Computed values

[DFT-r2SCAN] ordered ZrIrAl1.5Ga0.5 [Cm, monoclinic], +2% biaxial strain in the (010) plane: density of states within about 0.2 eV of the Fermi level = 0.405 states/eV per atom, energy relative to the unstrained cell = 8.398 meV/atom, mean in-plane stress, positive in tension = 3.716 GPa
[MS1] PdFeHf2P2 [P-4m2, tetragonal]: hole mass (harmonic mean over directions) = 0.807 m_e
[DFT-r2SCAN] Li2ReI6 [P-31m] (remark: not the ground state): hole mass (harmonic mean over directions) = 1.201 m_e, largest spin moment on one atom = 2.312 μB
[PET-OMat-S (machine-learned potential)] In4CdP4S [R3m, rhombohedral]: elastic constant C44 = 24.37 GPa, Poisson's ratio (Hill average) = 0.290, longitudinal speed of sound in a polycrystal = 4.540 km/s, transverse speed of sound in a polycrystal = 2.469 km/s, elastic Debye temperature = 275.3 K
[DFT-r2SCAN] ZnAg2Cl4 [Fmm2, orthorhombic]: theoretical band gap = 2.7 eV
[SevenNet-l3i5 (machine-learned potential)] Rb4MoS4 [P-43m]: shear modulus (Hill average) = 3.20 GPa, Young's modulus (Hill average) = 8.51 GPa, elastic constant C11 = 11.97 GPa, elastic constant C12 = 6.43 GPa, elastic constant C44 = 3.53 GPa, Poisson's ratio (Hill average) = 0.329
[MS-B86bl] Ga2InB3As6 [P3m1, trigonal]: volume = 19 Å³/atom
[DFT-r2SCAN] IrY3 [Cmcm, orthorhombic], at 6 GPa: lattice constant a = 3.843 Å, lattice constant b = 11.72 Å, lattice constant c = 8.839 Å, density = 7.653 g/cm³, mean distance to the nearest neighbour = 2.842 Å, shortest distance from Y to its first shell of neighbours = 2.826 Å
[DFT-PBEsol] Pd3Co4Fe3 [P3m1, trigonal]: net magnetic moment = 1.6 μB/atom
[HSE06+D3(BJ)] C8H8I4 [P21/c, monoclinic], +2% uniaxial strain along [010]: volume = 15 Å³/atom
[DFT-HSE06] Al3NiPt2 [P-4m2, tetragonal], at 8 GPa: theoretical band gap = 0.0 eV
[r2SCAN+rVV10] IrRuLu2 [Fm-3m, cubic], on the lattice of Sc2RuIr: density of states within about 0.2 eV of the Fermi level = 0.348 states/eV per atom, mean Fermi velocity = 9.248 10⁵ m/s
[DFT-PBEsol] ordered Ba0.5Ca0.5AgAs [P-3m1, trigonal], +1.5% uniaxial strain along [11-20]: energy relative to the unstrained cell = 1.605 meV/atom, uniaxial stress, positive in tension = 1.512 GPa
[PET-OMat-S (machine-learned potential)] AgCuCdSiTe4 [I-4]: formation energy = -0.2 eV/atom
[MEAM (force field)] A15 Fe: volume = 12 Å³/atom; vs experiment: Fe (Im-3m): volume 11.78 Å³/atom (diffraction)
[DFT-HSE06] AlIn5As4Sb2 [Pmm2, orthorhombic], on the lattice of In5AlP4Sb2: theoretical smallest direct gap = 0.800 eV